C₂₀H₈N₂S₄ (space group P2₁/c), 0.5 GPa by r2SCAN+rVV10 → calculated smallest direct gap 2.066 eV
Pd₅Al (space group Cmmm) by WC → calculated band gap 0.00 eV
Ta₂O₅ (space group C2/m), (010) biaxial strain, ε = -1.5% by PBEsol → hole mass (harmonic mean over directions) 1.247 m_e, energy relative to the unstrained cell 3.941 meV/atom, mean in-plane stress, positive in tension -2.172 GPa
Ta₄ZnPbC₂ (space group P6̄m2) by vdW-DF (remark: doubtful: it includes the strain energy of another functional's geometry) → formation energy -0.25 eV/atom
Ag₂MnSiS₄ (space group I4̄2m), ferromagnetic alignment by vdW-DF2 → largest spin moment on one atom 4.225 μB
chalcopyrite CdGeP₂ (space group I4̄2d), (110) biaxial strain, ε = +0.8% by HSE06 → onset of strong absorption (10 per μm) 2.594 eV, reflectance at 589 nm 31.23 %, refractive index at 589 nm 3.527, extinction coefficient at 589 nm 0.149, refractive index at 193 nm 1.986, extinction coefficient at 193 nm 2.509; vs expt.: unstrained CdGeP2 (chalcopyrite, I-42d): refractive index = 3.15 (at 10600 nm)
RuRhNi₃Al₅ (space group P4mm) by PBEsol+DMFT → largest lasting moment of a d shell in the paramagnet 0.080 μB, largest instantaneous moment of a d shell 1.354 μB, mass enhancement of the quasiparticles 1.172
Mg₂AlBiO₆ (space group R3) by MACE-MPA-0 (machine-learned potential) → lowest optical phonon at the zone centre (negative if imaginary) 180.8 cm⁻¹
MgSn₃PbSe₅ (space group Cm), [001] axis strained uniaxially by -0.5% by HSE06 → volume 26.6 Å³/atom
W₂ZnC (space group R3̄m) by mBEEF → density of states within about 0.2 eV of the Fermi level 0.460 states/eV per atom, mean Fermi velocity 4.243 10⁵ m/s
scheelite-type ZrSiO₄ by r2SCAN (remark: doubtful) → mean electron effective mass 3.80 m_e
La2OsRhSi4 (space group Amm2), -2% uniaxial strain along [100] by r2SCAN → density of states within about 0.2 eV of the Fermi level 0.391 states/eV per atom, energy relative to the unstrained cell 4.570 meV/atom, uniaxial stress, positive in tension -3.625 GPa
ordered BaZr₀.₇₅Ti₀.₂₅O₃ (space group P4/mmm), 4 GPa by PBEsol → volume 13.8 Å³/atom
CS₂ (space group P4₂/mnm) by CHGNet 0.3.0+D3(BJ) (machine-learned potential) (remark: doubtful: it relaxed to a cell whose proportions differ from the given one's by over 8%) → lowest optical phonon at the zone centre (negative if imaginary) -182.6 cm⁻¹
Sn3ZnO4 (space group Amm2) by HSE06 → calculated smallest direct gap 2.774 eV
PbTe₂ (space group I4/mcm) by MACE-MPA-0 (machine-learned potential) → formation energy -0.21 eV/atom
TaMoS₂Se₂, nanosheet, +4% uniaxial strain along the shortest lattice vector, other dimensions fixed by r2SCAN → calculated band gap 0.00 eV
BaSrMnO₄ (space group I4mm) by r2SCAN → volume 13.7 Å³/atom
Mg2STe (space group Cm) by PBEsol (remark: doubtful: it relaxed to a cell whose proportions differ from the given one's by over 8%) → volume 27.5 Å³/atom
C6H15N3O7 (space group P21), at 2 GPa by HSE06+D3(BJ) → calculated smallest direct gap 5.461 eV
CrTi5HfN7 (space group R3m) by PBEsol+DMFT → largest lasting moment of a d shell in the paramagnet 1.808 μB, largest instantaneous moment of a d shell 2.373 μB
AgGa₂PSe₂ (space group I4̄m2), +1% biaxial (001) strain at constant perpendicular cell length by PBEsol (remark: doubtful: the gap is so narrow that the bands may be crossed or inverted) → calculated smallest direct gap 0.138 eV
CaLiGa₃ (space group I4̄m2), uniaxially strained by -4.5% along [100], zero transverse strain by HSE06 → density of states within about 0.2 eV of the Fermi level 0.292 states/eV per atom, energy relative to the unstrained cell 8.779 meV/atom, uniaxial stress, positive in tension -3.281 GPa
CoIrNi₂Cu₂ (space group C2/m) by r2SCAN → calculated band gap 0.00 eV
Cs₂CaZn₂S₄ (space group C2/m) by r2SCAN+D3(BJ)-ATM (remark: doubtful) → hole mass (harmonic mean over directions) 0.876 m_e
ZnBi₂S₄ (space group P3̄m1) by rev-vdW-DF2 → volume 26.5 Å³/atom
AuSb₂ (space group Fm3̄m) by AM05 → volume 25.9 Å³/atom; vs expt.: volume = 24.57 Å³/atom (diffraction)
UNi₅Al₂ (space group I4/mmm) by PBEsol → volume 12.7 Å³/atom
ordered AlP₀.₂₅As₀.₇₅ (space group Amm2) by GFN1-xTB (tight binding) → elastic Debye temperature 352.2 K
InScBi (space group P4/nmm), on the lattice of MgScBi by HSE06 → calculated band gap 0.00 eV
Tl₂AlF₆ (space group C2/m) by SevenNet-0 (machine-learned potential) (remark: doubtful: it relaxed to a cell whose proportions differ from the given one's by over 8%) → shear modulus (Hill average) 4.63 GPa, Young's modulus (Hill average) 12.65 GPa, Poisson's ratio (Hill average) 0.368, longitudinal speed of sound in a polycrystal 1.908 km/s, transverse speed of sound in a polycrystal 0.873 km/s, elastic Debye temperature 114.6 K
Cu₃NiSe₂S₂ (space group Cmm2) by PET-OMat-S (machine-learned potential) → shear modulus (Hill average) 14.94 GPa, Young's modulus (Hill average) 38.22 GPa, Poisson's ratio (Hill average) 0.280, longitudinal speed of sound in a polycrystal 3.139 km/s, transverse speed of sound in a polycrystal 1.736 km/s, elastic Debye temperature 213.1 K